DFT results

zincblende gallium monoarsenide by DFT (r2SCAN) → average volume per atom 23 Å3/atom [measured: volume = 22.59 Å³/atom (diffraction)]
phenacite-type trigermanium tetranitride, -1.2% (0001) biaxial strain by DFT (PBEsol) → lattice constant a 7.960 Å, unit cell dimension c 3.103 Å, ρ 5.343 g/cm3, mean nearest-neighbour distance 1.826 Å, d_min(N–first shell) 1.820 Å, distance from nitrogen to the furthest atom in its first coordination sphere 1.837 Å [measured: unstrained Ge3N4 (phase not stated): density = 5.25 g/cm³ (300 K); unstrained Ge3N4 (β, P63/m): a = 8.032, c = 3.078 Å]
Pt₂GeSi₂ (space group No. 139) by optB86b-vdW → density of states N(E) averaged over approximately EF ± 0.2 eV 0.257 states/eV per atom
L10 NiFe (space group No. 123), +3% (110) biaxial strain by PET-OMat-S (machine-learned potential) → strain energy per atom 10.80 meV per atom, average in-plane stress (σxx + σyy)/2 (tensile > 0) 4.823 GPa
InAlO3 (space group Cm) by DFT (PBE) → E_f -2.1 eV per atom
hafnium(III) nitride (HfN) (space group No. 187) by DFT (r2SCAN) → average volume per atom 12 Å3/atom [measured: HfN (Fm-3m): volume = 11.53 Å³/atom (diffraction)]
sodium hydride (NaH) (space group No. 225), -1% (001) biaxial strain by DFT (PBEsol) → strain energy per atom 0.528 meV per atom, average in-plane stress (σxx + σyy)/2 (tensile > 0) -0.575 GPa
L12 MgAg₃ (space group No. 221), +1.5% equibiaxial strain in (001), other strain components zero by optB88-vdW (remark: without LO-TO splitting) → highest optical phonon frequency at Γ 216 1/cm
CdZn₅Se₆ (space group No. 156), constrained to the CdZn₅S₆ lattice by Stillinger-Weber (force field) → GH 51.74 GPa, modulus of elasticity (Hill average) 139.6 GPa, elastic constant C11 205.6 GPa, elastic constant C12 113.8 GPa, elastic constant C13 122.9 GPa, elastic constant C33 269.4 GPa
Cd₂ZnCl₆ (space group No. 12), constrained to the Mg₂ZnCl₆ lattice by PBE+D3(BJ) → mean nearest-neighbour distance 2.488 Å, average distance from the Cd site to its 6 nearest neighbors 2.604 Å
ordered GaP₀.₂₅As₀.₅Sb₀.₂₅ (space group No. 156) by DFT (PBEsol) → lattice constant a 4.033 Å, unit cell dimension c 13.31 Å, ρ 5.151 g/cm3, mean nearest-neighbour distance 2.442 Å
ordered Sn₀.₅GeSi₁.₅N₄ (space group No. 6), +2.4% (010) biaxial strain by HSE06@PBE → theoretical direct band gap 3.248 eV
Cu2InGaO4 (space group P-3m1) by PW91 (remark: doubtful) → direction-averaged hole mass mh (harmonic mean) 2.967 m_0
ordered Zr₀.₂₅Ti₀.₇₅O₂ (space group No. 115), +2.4% (001) biaxial strain by PET-MAD-S 1.6+D3(BJ) (machine-learned potential) → strain energy per atom 11.95 meV per atom, average in-plane stress (σxx + σyy)/2 (tensile > 0) 6.679 GPa
InAgO (space group No. 67) by WC → theoretical bandgap 0.0 eV
LaYTi2O6 (space group Pm), on the lattice of LaYSc2O6 by SCAN → density of states N(E) averaged over approximately EF ± 0.2 eV 0.151 states/eV per atom, spin polarisation near the Fermi level 99.99 %, largest atomic spin magnetic moment 0.892 μB
silicon(IV) oxide (SiO₂) (space group No. 33) by DFT (PBE) (remark: doubtful) → direction-averaged hole mass mh (harmonic mean) 2.325 m_0
4H-SiC (space group P63mc), -1.5% biaxial strain in the (0001) plane by Vashishta (force field) → strain energy per atom 6.851 meV per atom, average in-plane stress (σxx + σyy)/2 (tensile > 0) -7.325 GPa
barium yttrium niobate (Ba₂YNbO₆) (space group No. 225), +1.5% (110) biaxial strain by DFT (r2SCAN) → strain energy per atom 5.715 meV per atom, average in-plane stress (σxx + σyy)/2 (tensile > 0) 3.915 GPa
AuHgSn₈ (space group No. 21), +1.6% strain applied along the [100] axis by PET-MAD-S 1.6 (machine-learned potential) → average volume per atom 27 Å3/atom
ZrNbSiGe (space group Pmm2) by DFT-LDA → average volume per atom 17 Å3/atom
Ti₃P₂Te₃ (space group No. 189), constrained to the Ti₃P₂Se₃ lattice by DFT-LDA → density of states N(E) averaged over approximately EF ± 0.2 eV 0.578 states/eV per atom
ordered MoS₁.₂₅Se₀.₇₅ (space group No. 6), -0.8% (001) biaxial strain by PET-MAD-S 1.6+D3(BJ) (machine-learned potential) → strain energy per atom 1.915 meV per atom, average in-plane stress (σxx + σyy)/2 (tensile > 0) -2.067 GPa
GeSi₂ (space group No. 164) by GFN1-xTB (tight binding) (remark: without LO-TO splitting) → highest optical phonon frequency at Γ 435 1/cm
NiAgIn (space group P63/mmc) by r²SCAN+rVV10 → density of states N(E) averaged over approximately EF ± 0.2 eV 0.511 states/eV per atom
elemental tantalum (Ta) (space group No. 229), at 2 GPa by DFT (PBEsol) → average volume per atom 17 Å3/atom [measured: Ta (Im-3m) at ambient pressure: volume = 18.01 Å³/atom (diffraction)]
CoFe (space group No. 12), +1.5% strain applied along the [010] axis by DFT (PBE) → density of states N(E) averaged over approximately EF ± 0.2 eV 0.872 states/eV per atom, spin polarisation near the Fermi level -66.28 %, largest atomic spin magnetic moment 2.597 μB, strain energy per atom 1.812 meV per atom, σ (uniaxial, tension positive) 3.522 GPa [measured: unstrained CoFe (ordered CsCl type, Pm-3m): ordered moment = 3.05 μB (for Fe, approximate)]
ordered NiSi₀.₇₅Ge₀.₂₅ (space group No. 6) by PET-OMat-S (machine-learned potential) → average volume per atom 12 Å3/atom
SrCa2F6 (space group P-3m1) by PBE+D3(BJ) (remark: doubtful: it includes the strain energy of another functional's geometry) → E_f -4.0 eV per atom
potassium metaniobate (KNbO₃) (space group No. 221) by LAK → average volume per atom 13 Å3/atom [measured: KNbO3 (P4mm): volume = 12.98 Å³/atom (diffraction)]
ordered Na₀.₅Li₀.₅NbO₃ (space group No. 146), +1% equibiaxial strain in (101̄0), other strain components zero by DFT (PBE) → theoretical direct band gap 3.244 eV
sodium ferrite (NaFeO₂) (space group No. 92) by DFT-LDA (remark: doubtful: it includes the strain energy of another functional's geometry) → E_f -1.6 eV per atom [measured: NaFeO2 (phase not stated): formation enthalpy = -706.1 kJ/mol (298.15 K)]